Relaxed structures from a DFT study of interstitial Pd in HfSiO4 (I41/amd)

They can include metastable forms and reference structures, such as a clean host or a free molecule. Learned potentials proposed many of the starting structures, and made any amorphous part.

A periodic cell (Hf42O168PdSi42, charge -3, atomic moments summing to 0.8 μB), relaxed in r2SCAN:
253
Lattice="-13.1625 0 5.9708 -6.5812 -13.1625 0 3.2906 3.2906 14.927" pbc="T T T"
O -4.51 -8.226 0.325
Si -3.285 -4.979 0.744
O -6.3 -12.62 1.181
O -6.549 -10.218 1.155
Pd -1.946 0.109 1.633
O -3.29 -6.195 1.826
O -3.322 -3.817 1.877
Si -6.587 -4.914 2.243
Hf -3.406 -1.76 2.245
Si -6.49 -11.404 2.261
O -5.453 -1.677 2.635
O -7.774 -8.184 2.656
O -5.347 -8.208 2.672
O -1.211 -1.862 2.713
O -7.803 -4.916 3.322
O -5.378 -4.938 3.334
O -7.668 -11.318 3.398
Hf -9.944 -11.512 3.583
O -12.013 -11.045 3.608
Si -6.569 -8.2 3.744
Hf -3.297 -4.953 3.742
Hf -9.88 -4.935 3.731
Si -6.63 -1.64 3.747
O -9.802 -9.417 4.14
O -3.397 -0.442 4.122
O -9.864 -6.983 4.178
O -3.285 -7.015 4.162
O -9.89 -2.861 4.151
O -3.342 -2.899 4.195
O -13.152 -6.969 4.804
O -6.581 -6.981 4.822
O -6.595 -2.859 4.824
O -6.557 -0.426 4.823
O -0.002 -0.434 4.788
O -6.536 -9.387 4.859
O -13.293 -9.348 4.905
Hf -13.151 -11.463 5.233
Hf -6.588 -11.49 5.22
Si -9.854 -8.226 5.227
Hf -13.16 -4.923 5.232
Hf -6.585 -4.923 5.234
Si -9.87 -1.636 5.224
Si -3.318 -1.632 5.218
O -17.637 -11.469 5.603
O -15.228 -11.517 5.626
O -11.084 -4.941 5.639
O -8.649 -4.923 5.647
O -2.071 -4.941 5.649
O -8.629 -11.545 5.659
O -4.512 -4.953 5.654
O -11.127 -11.577 5.764
O -15.256 -8.2 6.329
O -11.081 -8.243 6.303
O -8.645 -8.212 6.325
O -4.491 -8.218 6.321
O -11.057 -1.606 6.318
O -8.639 -1.648 6.292
O -4.504 -1.647 6.338
O -2.077 -1.63 6.281
Si -16.452 -11.51 6.702
Si -9.848 -11.536 6.717
Hf -13.174 -8.221 6.726
Hf -6.571 -8.219 6.731
Si -9.871 -4.933 6.718
Si -3.288 -4.937 6.723
Hf -13.196 -1.681 6.708
Hf -6.581 -1.625 6.723
O -6.569 -10.296 7.145
O -6.578 -6.147 7.144
O -13.15 -3.777 7.111
O -6.571 -3.714 7.139
O 0.014 0.419 7.143
O -13.179 -10.287 7.167
O -13.163 -6.179 7.151
O -6.61 0.409 7.178
O -16.424 -10.296 7.793
O -9.833 -10.309 7.805
O -9.871 -6.15 7.795
O -3.284 -6.152 7.803
O -9.871 -3.719 7.8
O -3.281 -3.721 7.8
O -9.838 0.444 7.8
O -3.238 0.423 7.83
Si -13.153 -11.519 8.219
Hf -16.448 -8.24 8.215
Hf -9.865 -8.235 8.207
Hf -3.275 -8.23 8.219
Si -13.167 -4.954 8.217
Si -6.576 -4.928 8.217
Hf -9.884 -1.632 8.19
Hf -3.29 -1.639 8.208
Si 0.013 1.641 8.213
O -14.377 -8.227 8.643
O -11.935 -8.232 8.633
O -7.786 -8.229 8.638
O -5.352 -8.227 8.633
O -11.928 -1.66 8.643
O -7.803 -1.657 8.628
O -1.214 -1.662 8.612
O -5.36 -1.646 8.639
O -14.356 -11.509 9.316
O -11.928 -11.52 9.288
O -18.447 -11.429 9.321
O -14.376 -4.956 9.309
O -11.948 -4.942 9.298
O -7.796 -4.93 9.29
O -5.354 -4.93 9.289
O -1.199 1.646 9.294
O 1.234 1.642 9.286
Hf -16.426 -11.516 9.717
Hf -9.854 -11.514 9.691
Si -13.152 -8.232 9.708
Si -6.567 -8.232 9.72
Hf -9.874 -4.932 9.698
Hf -3.28 -4.937 9.703
Si -13.145 -1.688 9.715
Si 0.004 -1.656 9.692
Si -6.587 -1.647 9.703
O -16.43 -9.445 10.134
O -9.876 -9.44 10.105
O -9.87 -7.007 10.105
O -3.26 -7.009 10.109
O -9.875 -2.863 10.123
O -3.286 -2.862 10.114
O -9.86 -0.426 10.118
O -3.286 -0.431 10.122
O -6.561 -9.457 10.784
O -13.152 -9.448 10.787
O -13.155 -7.016 10.787
O -6.561 -6.998 10.771
O -13.107 -2.875 10.83
O -6.583 -2.86 10.784
O -6.584 -0.428 10.779
O 0.004 -0.435 10.756
Si -16.441 -8.23 11.21
Si -9.862 -8.224 11.188
Si -3.237 -8.229 11.193
Hf -13.16 -4.942 11.205
Hf -6.583 -4.938 11.201
Si -9.87 -1.644 11.194
Si -3.291 -1.649 11.196
Hf -6.572 1.646 11.194
Hf 0.004 1.644 11.208
O -17.656 -11.526 11.628
O -15.222 -11.52 11.627
O -11.089 -4.946 11.609
O -8.665 -4.923 11.596
O -4.494 -4.918 11.6
O -2.063 -4.924 11.598
O -4.508 1.634 11.599
O 2.081 1.624 11.603
O -2.081 1.659 11.585
O -8.643 -8.225 12.242
O -4.468 -8.227 12.24
O -15.223 -8.228 12.286
O -11.089 -8.224 12.254
O -2.078 -1.655 12.273
O -11.081 -1.632 12.279
O -8.652 -1.644 12.274
O -4.511 -1.642 12.27
Hf -13.144 -8.222 12.694
Hf -6.543 -8.212 12.736
Si -9.872 -4.933 12.688
Si -3.277 -4.915 12.68
Hf -13.161 -1.64 12.679
Hf -6.58 -1.645 12.687
Hf -0.005 -1.648 12.675
Si -9.864 1.638 12.7
Si -3.288 1.641 12.671
O -0.114 0.408 13.034
O -13.155 -10.302 13.105
O -6.516 -10.345 13.126
O -13.167 -6.144 13.095
O -6.614 -6.093 13.054
O -13.16 -3.718 13.117
O -6.576 -3.694 13.099
O -6.586 0.428 13.092
O -9.874 -10.304 13.734
O -3.296 0.424 13.746
O -16.445 -10.303 13.772
O -9.875 -6.148 13.761
O -3.263 -6.124 13.752
O -9.873 -3.714 13.758
O -3.282 -3.693 13.754
O -9.859 0.421 13.777
Hf -9.854 -8.234 14.187
Hf -3.31 -8.197 14.171
Si -13.15 -4.938 14.187
Si -6.579 -4.918 14.178
Hf -9.869 -1.658 14.189
Hf -3.291 -1.626 14.193
Si -6.59 1.638 14.177
Si 0.011 1.573 14.193
O -11.962 -8.181 14.546
O -7.78 -8.22 14.48
O -5.388 -7.996 14.485
O -14.371 -8.223 14.604
O -11.943 -1.656 14.587
O -1.217 -1.654 14.597
O -7.794 -1.643 14.592
O -5.367 -1.637 14.593
O -7.798 -4.888 15.249
O -5.35 -4.885 15.237
O 1.205 1.122 15.163
O -14.368 -4.946 15.263
O -11.933 -4.947 15.261
O -7.808 1.643 15.25
O -5.381 1.61 15.252
O -1.241 1.618 15.251
Si -6.691 -8.325 15.749
Si -13.134 -8.225 15.667
Hf -9.846 -4.986 15.69
Hf -3.294 -4.906 15.664
Si -6.581 -1.643 15.677
Hf -9.871 1.639 15.682
Hf -3.319 1.697 15.664
O -10.107 -9.451 16.012
O -16.428 -9.443 16.075
O -9.764 -7.039 16.068
O -9.872 -2.87 16.086
O -3.281 -2.84 16.091
O -9.864 -0.436 16.085
O -3.304 -0.42 16.081
O -13.147 -9.452 16.727
O -13.12 -7.011 16.749
O -6.599 -6.911 16.684
O -13.16 -2.871 16.744
O -6.576 -2.849 16.761
O -6.595 -0.422 16.75
O -7.95 -8.956 16.853
Si -9.56 -8.298 17.159
Hf -6.565 -4.955 17.179
Hf -13.142 -4.945 17.172
Si -9.871 -1.655 17.164
Hf -6.59 1.649 17.165
O -11.077 -4.933 17.575
O -8.652 -4.924 17.608
O -4.559 1.633 17.605
O -8.657 1.676 17.573
O -10.97 -8.316 18.203
O -15.182 -8.226 18.23
O -11.096 -1.635 18.234
O -8.653 -1.649 18.239
Hf -13.05 -8.234 18.639
Si -9.877 -4.919 18.677
Si -9.869 1.657 18.662
O -13.121 -6.146 19.062
O -13.168 -3.727 19.065
O -6.571 2.861 19.059
O -9.803 0.411 19.698
O -9.911 2.87 19.741
Si -13.159 -4.939 20.152
O -11.954 -1.704 20.549

A periodic cell (Hf42O168PdSi42, charge -1, atomic moments summing to 0.8 μB), relaxed in r2SCAN with forces of up to 0.11 eV/Å left:
253
Lattice="-13.1625 0 5.9708 -6.5812 -13.1625 0 3.2906 3.2906 14.927" pbc="T T T"
O -4.498 -8.229 0.321
Si -3.311 -4.979 0.738
O -6.572 -10.251 1.145
O -10.106 -12.751 1.788
O -3.29 -6.191 1.818
O -3.377 -3.791 1.842
Si -6.531 -11.496 2.219
Si -6.59 -4.936 2.242
Pd -1.361 -0.06 2.234
Hf -3.383 -1.761 2.251
O -5.422 -1.675 2.64
O -7.794 -8.209 2.675
O -5.356 -8.212 2.654
O -1.348 -2.168 2.825
O -11.942 -11.481 3.339
O -5.383 -4.957 3.331
O -7.81 -4.926 3.315
O -7.739 -11.152 3.458
Si -6.567 -8.211 3.743
Hf -3.306 -4.958 3.741
Hf -9.877 -4.933 3.73
Si -6.615 -1.648 3.741
Hf -9.86 -11.487 3.765
O -9.865 -2.858 4.129
O -9.906 -9.425 4.16
O -9.866 -7 4.151
O -3.288 -7.018 4.152
O -3.455 -2.902 4.188
O -3.358 -0.438 4.162
O -13.159 -9.434 4.814
O -13.159 -7.006 4.813
O -6.587 -6.983 4.811
O -6.6 -2.861 4.82
O -6.578 -0.425 4.809
O -0.005 -0.448 4.843
O -6.502 -9.379 4.874
Hf -13.144 -11.511 5.221
Hf -6.571 -11.484 5.227
Si -9.876 -8.209 5.236
Hf -13.164 -4.932 5.229
Hf -6.585 -4.931 5.232
Si -3.336 -1.659 5.231
Si -9.85 -1.645 5.212
O -17.561 -11.366 5.536
O -15.184 -11.523 5.644
O -11.08 -11.499 5.647
O -11.081 -4.944 5.629
O -8.655 -4.93 5.639
O -2.08 -4.926 5.635
O -8.656 -11.54 5.661
O -4.516 -4.971 5.656
O -15.229 -8.232 6.3
O -11.088 -8.209 6.318
O -8.654 -8.222 6.308
O -4.486 -8.207 6.327
O -11.055 -1.676 6.292
O -2.097 -1.674 6.288
O -8.638 -1.642 6.292
O -4.525 -1.638 6.341
Si -16.426 -11.502 6.698
Si -9.87 -11.52 6.732
Hf -13.161 -8.223 6.721
Hf -6.57 -8.217 6.723
Si -9.871 -4.933 6.717
Si -3.29 -4.939 6.721
Hf -13.113 -1.645 6.692
Hf -6.588 -1.639 6.734
O -19.173 -12.584 6.939
O -13.149 -10.294 7.135
O -6.586 -10.292 7.141
O -13.173 -6.163 7.14
O -6.587 -6.148 7.14
O -13.13 -3.75 7.085
O -6.577 -3.715 7.14
O -6.562 0.432 7.136
O -0.003 0.426 7.144
O -16.434 -10.299 7.794
O -9.869 -10.299 7.805
O -3.273 -6.151 7.806
O -9.871 -6.149 7.798
O -9.862 -3.72 7.799
O -3.3 -3.724 7.802
O -9.852 0.434 7.77
O -3.302 0.429 7.811
Si -13.156 -11.512 8.211
Hf -16.447 -8.241 8.213
Hf -9.869 -8.223 8.217
Hf -3.281 -8.225 8.214
Si -13.169 -4.93 8.206
Si -6.581 -4.932 8.216
Hf -9.891 -1.639 8.201
Hf -3.297 -1.647 8.21
Si -0.005 1.644 8.209
O -14.375 -8.233 8.626
O -11.941 -8.225 8.628
O -7.796 -8.226 8.631
O -5.359 -8.225 8.632
O -11.959 -1.726 8.609
O -7.805 -1.642 8.626
O -5.37 -1.647 8.641
O -1.228 -1.649 8.614
O -18.499 -11.456 9.321
O -14.372 -11.513 9.289
O -11.943 -11.51 9.295
O -14.389 -4.95 9.287
O -11.952 -4.931 9.289
O -7.796 -4.933 9.295
O -5.362 -4.937 9.293
O -1.219 1.65 9.294
O 1.214 1.652 9.286
Hf -16.459 -11.519 9.7
Hf -9.873 -11.513 9.709
Si -13.159 -8.221 9.705
Si -6.579 -8.228 9.709
Hf -9.875 -4.928 9.701
Hf -3.285 -4.933 9.703
Si -13.208 -1.657 9.68
Si -6.593 -1.644 9.709
Si -0.007 -1.646 9.686
O -16.443 -9.445 10.124
O -9.871 -9.439 10.118
O -9.866 -7.006 10.115
O -3.283 -7.007 10.116
O -9.867 -2.862 10.119
O -3.293 -2.859 10.114
O -9.888 -0.43 10.103
O -3.297 -0.424 10.12
O -13.156 -9.439 10.784
O -6.579 -9.445 10.789
O -13.158 -7.007 10.785
O -6.576 -7.01 10.785
O -13.08 -2.851 10.827
O -6.589 -2.861 10.788
O -6.586 -0.426 10.786
O -0.007 -0.43 10.764
Hf -13.164 -11.513 11.191
Si -16.444 -8.231 11.204
Si -9.863 -8.222 11.195
Si -3.288 -8.227 11.193
Hf -13.16 -4.912 11.195
Hf -6.579 -4.938 11.198
Si -9.875 -1.641 11.191
Si -3.298 -1.643 11.194
Hf -0.008 1.642 11.193
O -17.657 -11.515 11.62
O -15.227 -11.521 11.611
O -11.083 -4.941 11.606
O -8.65 -4.937 11.611
O -4.5 -4.922 11.601
O -2.066 -4.921 11.605
O -2.083 1.649 11.609
O 2.063 1.642 11.594
O -4.511 1.652 11.61
O -15.224 -8.23 12.278
O -11.079 -8.221 12.276
O -8.647 -8.227 12.271
O -4.506 -8.227 12.261
O -11.071 -1.632 12.292
O -8.653 -1.636 12.267
O -4.515 -1.644 12.272
O -2.081 -1.641 12.269
Hf -13.152 -8.219 12.683
Hf -6.562 -8.234 12.7
Si -9.868 -4.934 12.686
Si -3.284 -4.92 12.682
Hf -13.162 -1.642 12.665
Hf -6.588 -1.644 12.688
Hf -0.005 -1.647 12.674
Si -9.861 1.646 12.691
Si -3.297 1.649 12.69
O -13.161 -10.297 13.1
O -6.589 -10.319 13.122
O -13.159 -6.153 13.105
O -6.557 -6.147 13.098
O -13.164 -3.722 13.109
O -6.577 -3.718 13.104
O -6.583 0.431 13.102
O -0.03 0.415 13.07
O -16.443 -10.298 13.768
O -9.871 -10.299 13.772
O -9.872 -6.148 13.767
O -3.28 -6.133 13.755
O -9.865 -3.719 13.766
O -3.293 -3.704 13.761
O -9.86 0.434 13.775
O -3.312 0.427 13.761
Hf -9.856 -8.22 14.175
Hf -3.216 -8.209 14.176
Si -13.159 -4.937 14.182
Si -6.572 -4.935 14.183
Hf -9.879 -1.642 14.177
Hf -3.3 -1.644 14.179
Si -6.587 1.649 14.177
Si -0.013 1.604 14.182
O -14.368 -8.224 14.592
O -11.934 -8.225 14.592
O -7.785 -8.169 14.565
O -5.352 -8.249 14.601
O -1.229 -1.67 14.58
O -11.945 -1.65 14.592
O -7.802 -1.647 14.59
O -5.372 -1.644 14.593
O -1.249 1.579 15.245
O -14.374 -4.938 15.263
O -11.939 -4.935 15.26
O -7.789 -4.941 15.261
O -5.361 -4.927 15.269
O 1.192 1.508 15.257
O -7.803 1.649 15.256
O -5.373 1.646 15.258
Si -13.151 -8.226 15.668
Si -6.586 -8.223 15.67
Hf -9.862 -4.932 15.672
Hf -3.284 -4.938 15.671
Si -6.589 -1.646 15.672
Hf -9.879 1.647 15.669
Hf -3.31 1.643 15.672
O -16.45 -9.441 16.081
O -9.852 -9.44 16.086
O -9.855 -7.006 16.083
O -9.869 -2.859 16.083
O -3.297 -2.857 16.086
O -9.875 -0.428 16.089
O -3.306 -0.432 16.084
O -13.155 -9.443 16.743
O -13.15 -7.004 16.741
O -13.169 -2.857 16.745
O -6.595 -0.425 16.746
O -6.566 -7.014 16.765
O -6.584 -2.861 16.753
Si -9.847 -8.221 17.165
Hf -13.149 -4.928 17.161
Hf -6.567 -4.936 17.174
Si -9.875 -1.646 17.166
Hf -6.597 1.652 17.16
O -11.073 -4.923 17.572
O -8.646 -4.927 17.578
O -8.667 1.657 17.571
O -4.537 1.655 17.585
O -15.22 -8.227 18.227
O -11.07 -8.226 18.234
O -11.096 -1.653 18.239
O -8.656 -1.652 18.241
Hf -13.131 -8.207 18.643
Si -9.887 1.642 18.649
Si -9.861 -4.93 18.659
O -13.113 -6.123 19.036
O -13.158 -3.71 19.069
O -6.581 2.871 19.07
O -9.872 0.408 19.698
O -9.899 2.852 19.727
Si -13.151 -4.932 20.143
O -11.959 -1.652 20.567

A periodic cell (Hf42O168PdSi42, charge +1, atomic moments summing to 1 μB), relaxed in r2SCAN:
253
Lattice="-13.1625 0 5.9708 -6.5812 -13.1625 0 3.2906 3.2906 14.927" pbc="T T T"
O -4.507 -8.221 0.332
Si -3.293 -4.923 0.741
O -6.621 -10.263 1.131
O -6.948 -12.684 1.203
O -9.872 -12.728 1.818
O -3.289 -6.137 1.823
O -3.295 -3.71 1.825
Si -6.581 -4.92 2.241
Hf -3.316 -1.64 2.241
Si -6.711 -11.402 2.268
O -1.225 -1.693 2.643
O -7.797 -8.224 2.654
O -5.365 -8.22 2.652
O -5.372 -1.635 2.654
O -11.953 -11.518 3.31
O -5.426 -11.435 3.318
O -7.798 -4.929 3.318
O -5.364 -4.926 3.319
O -7.858 -11.411 3.381
Hf -9.904 -11.508 3.746
Si -6.58 -8.217 3.737
Hf -9.87 -4.946 3.722
Hf -3.294 -4.923 3.734
Si -6.588 -1.642 3.732
O -9.889 -9.442 4.145
O -9.874 -7.012 4.145
O -3.295 -6.998 4.144
O -9.851 -2.872 4.119
O -3.293 -2.854 4.144
O -3.284 -0.423 4.14
O -13.147 -9.448 4.804
O -6.575 -9.429 4.825
O -13.164 -7.021 4.806
O -6.581 -7 4.813
O -6.578 -2.858 4.811
O -6.587 -0.427 4.814
O -0.002 -0.422 4.77
Hf -13.129 -11.515 5.206
Hf -6.594 -11.506 5.249
Si -9.876 -8.229 5.225
Hf -13.168 -4.97 5.209
Hf -6.579 -4.933 5.226
Si -9.855 -1.682 5.219
Si -3.282 -1.638 5.223
O -11.081 -11.521 5.643
O -17.608 -11.437 5.642
O -15.175 -11.414 5.572
O -11.093 -4.94 5.641
O -8.656 -4.947 5.634
O -4.506 -4.93 5.637
O -2.075 -4.933 5.637
O -8.655 -11.525 5.66
O -15.239 -8.229 6.3
O -11.091 -8.233 6.306
O -8.658 -8.234 6.302
O -4.51 -8.214 6.309
O -11.086 -1.789 6.29
O -8.646 -1.697 6.311
O -4.499 -1.639 6.3
O -2.066 -1.636 6.301
Si -9.869 -11.525 6.731
Si -16.319 -11.402 6.687
Hf -13.161 -8.24 6.716
Hf -6.585 -8.22 6.72
Si -9.87 -4.972 6.71
Si -3.291 -4.933 6.718
Hf -13.254 -1.764 6.695
Hf -6.555 -1.649 6.713
O -13.159 -10.307 7.134
O -6.57 -10.304 7.133
O -13.164 -6.178 7.129
O -6.583 -6.151 7.13
O -13.192 -3.768 7.113
O -6.575 -3.72 7.13
O -6.582 0.426 7.136
O 0.014 0.428 7.124
Pd -11.518 0.23 7.455
O -16.412 -10.265 7.826
O -9.874 -10.307 7.804
O -9.875 -6.178 7.795
O -3.292 -6.148 7.798
O -9.843 -3.769 7.813
O -3.286 -3.716 7.796
O -3.291 0.422 7.804
O -9.508 0.476 7.75
Si -13.146 -11.52 8.216
Hf -16.453 -8.186 8.216
Hf -9.875 -8.242 8.21
Hf -3.295 -8.22 8.211
Si -13.167 -4.972 8.214
Si -6.579 -4.937 8.211
Hf -9.779 -1.764 8.229
Hf -3.275 -1.647 8.212
Si 0.008 1.641 8.213
O -14.382 -8.227 8.626
O -11.948 -8.237 8.625
O -7.8 -8.232 8.622
O -5.366 -8.226 8.625
O -11.948 -1.777 8.634
O -7.76 -1.678 8.629
O -5.343 -1.644 8.622
O -1.205 -1.643 8.619
O -14.349 -11.486 9.321
O -11.931 -11.523 9.292
O -14.381 -4.946 9.291
O -11.944 -4.941 9.283
O -7.795 -4.942 9.291
O -5.363 -4.935 9.29
O -1.211 1.64 9.287
O 1.222 1.643 9.294
Hf -16.399 -11.475 9.737
Si -13.164 -8.231 9.704
Si -6.583 -8.228 9.701
Hf -9.867 -4.97 9.713
Hf -3.289 -4.931 9.699
Si -13.179 -1.678 9.706
Si -6.545 -1.65 9.711
Si 0.011 -1.644 9.699
Hf -3.283 1.639 9.706
O -9.874 -9.451 10.118
O -16.453 -9.429 10.13
O -9.877 -7.022 10.116
O -3.287 -7.007 10.119
O -9.835 -2.868 10.115
O -3.284 -2.86 10.115
O -9.886 -0.431 10.068
O -3.28 -0.429 10.117
O -13.161 -9.442 10.79
O -6.582 -9.443 10.783
O -13.164 -7.012 10.782
O -6.583 -7.013 10.783
O -13.182 -2.871 10.803
O -6.564 -2.863 10.788
O -6.571 -0.426 10.778
O 0.011 -0.427 10.778
Si -16.457 -8.207 11.204
Si -9.882 -8.237 11.196
Si -3.286 -8.225 11.192
Hf -13.166 -4.946 11.202
Hf -6.58 -4.937 11.195
Si -9.87 -1.631 11.182
Si -3.286 -1.645 11.196
Hf -6.561 1.649 11.203
Hf 0 1.646 11.193
O -17.661 -11.521 11.592
O -15.242 -11.514 11.605
O -11.087 -4.934 11.601
O -8.657 -4.944 11.605
O -4.507 -4.927 11.604
O -2.073 -4.924 11.603
O -4.502 1.644 11.608
O -2.071 1.649 11.608
O 2.076 1.67 11.62
O -15.24 -8.216 12.278
O -11.096 -8.229 12.275
O -8.665 -8.227 12.273
O -4.504 -8.224 12.278
O -11.09 -1.638 12.254
O -8.654 -1.62 12.26
O -4.504 -1.64 12.274
O -2.071 -1.642 12.276
Si -16.459 -11.515 12.693
Hf -13.167 -8.227 12.689
Hf -6.605 -8.219 12.679
Si -9.873 -4.934 12.685
Si -3.289 -4.916 12.678
Hf -13.159 -1.651 12.689
Hf -6.577 -1.645 12.686
Hf -0.002 -1.645 12.682
Si -3.287 1.649 12.687
O -13.169 -10.303 13.102
O -6.589 -10.295 13.103
O -13.163 -6.153 13.101
O -6.585 -6.146 13.094
O -13.157 -3.721 13.106
O -6.585 -3.716 13.098
O -6.587 0.43 13.099
O -0.016 0.431 13.091
O -16.46 -10.297 13.766
O -9.879 -10.297 13.764
O -9.878 -6.149 13.764
O -3.293 -6.138 13.753
O -9.871 -3.713 13.758
O -3.287 -3.708 13.766
O -9.875 0.431 13.767
O -3.292 0.434 13.767
Hf -3.348 -8.183 14.146
Hf -9.882 -8.223 14.175
Si -13.161 -4.938 14.183
Si -6.583 -4.932 14.177
Hf -9.868 -1.643 14.174
Hf -3.291 -1.631 14.178
Si -6.59 1.644 14.182
Si -0.035 1.644 14.169
O -14.385 -8.232 14.593
O -11.953 -8.231 14.596
O -7.814 -8.226 14.588
O -5.397 -8.189 14.561
O -11.938 -1.644 14.586
O -7.798 -1.647 14.585
O -5.365 -1.644 14.59
O -1.219 -1.634 14.592
O -14.378 -4.938 15.26
O -11.945 -4.939 15.261
O -7.798 -4.934 15.257
O -5.364 -4.927 15.256
O -7.805 1.645 15.264
O -5.374 1.647 15.262
O 1.18 1.616 15.252
O -1.237 1.652 15.259
Si -13.171 -8.232 15.671
Si -6.599 -8.22 15.665
Hf -9.871 -4.933 15.667
Hf -3.292 -4.894 15.666
Si -6.583 -1.647 15.666
Hf -9.873 1.647 15.679
Hf -3.304 1.652 15.67
O -16.45 -9.443 16.089
O -9.872 -9.442 16.075
O -9.87 -7.006 16.077
O -9.868 -2.858 16.079
O -3.29 -2.845 16.087
O -9.871 -0.423 16.089
O -3.295 -0.416 16.088
O -6.587 -7.006 16.747
O -13.157 -2.86 16.749
O -6.589 -0.43 16.744
O -13.175 -9.445 16.759
O -13.173 -7.015 16.751
O -6.582 -2.861 16.75
Si -9.875 -8.225 17.148
Hf -13.161 -4.931 17.162
Hf -6.584 -4.934 17.163
Si -9.871 -1.645 17.161
Hf -6.583 1.639 17.164
O -11.088 -4.941 17.575
O -8.655 -4.935 17.571
O -8.652 1.651 17.598
O -4.514 1.656 17.581
O -11.089 -8.234 18.22
O -11.087 -1.653 18.242
O -8.657 -1.645 18.246
O -15.247 -8.231 18.263
Hf -13.15 -8.218 18.633
Si -9.869 -4.944 18.65
Si -9.872 1.66 18.67
O -13.169 -6.141 19.058
O -13.164 -3.712 19.068
O -6.581 2.866 19.114
O -9.909 0.422 19.735
O -9.857 2.86 19.784
Si -13.165 -4.928 20.144
O -11.948 -1.644 20.558
